DFT results

| compound | symmetry | case | method | remark | result | measured |
|---|---|---|---|---|---|---|
| CoSrBa₂Se₆ | Fm-3m, cubic | - | HSE06 | doubtful: it includes the strain energy of another functional's geometry | ΔHf -1.10 eV atom⁻¹ | - |
| Au₄Ca₄Si₃Ge | R3, rhombohedral | - | MACE-MPA-0 (machine-learned potential) | - | modulus of rigidity (Hill average) 9.10 GPa; Young's modulus (Voigt–Reuss–Hill average) 25.99 GPa; elastic constant C11 78.83 GPa; elastic constant C12 53.11 GPa; elastic constant C13 49.42 GPa; elastic constant C33 79.88 GPa | - |
| Ga₂Mn₅Ge | I-4m2, tetragonal | -1% isotropic strain within the (001) plane | MACE-MPA-0 (machine-learned potential) | not the ground state | average volume per atom 13.0 Å³ per atom | - |
| C5H12Se4 | I-4 | - | r2SCAN+rVV10 | doubtful | c lattice constant 8.278 angstrom | - |
| Ag₇Cu₂ | P-31m, trigonal | - | HSE03 | - | average volume per atom 16.6 Å³ per atom | - |
| Ga₃Pt₂SrBa | Cm, monoclinic | - | PBEsol | - | calculated band-gap energy 0.00 eV | - |
| D024 TiPt3 | P63/mmc | - | PBEsol | - | average volume per atom 14.8 Å³ per atom | TiPt3 (P-3m1): volume = 14.61 Å³/atom (diffraction) |
| Pt5Ni4Au | P4/mmm | - | EAM (force field) | without LO-TO splitting | highest phonon wavenumber at q = 0 (without LO–TO splitting) 241 cm-1 | - |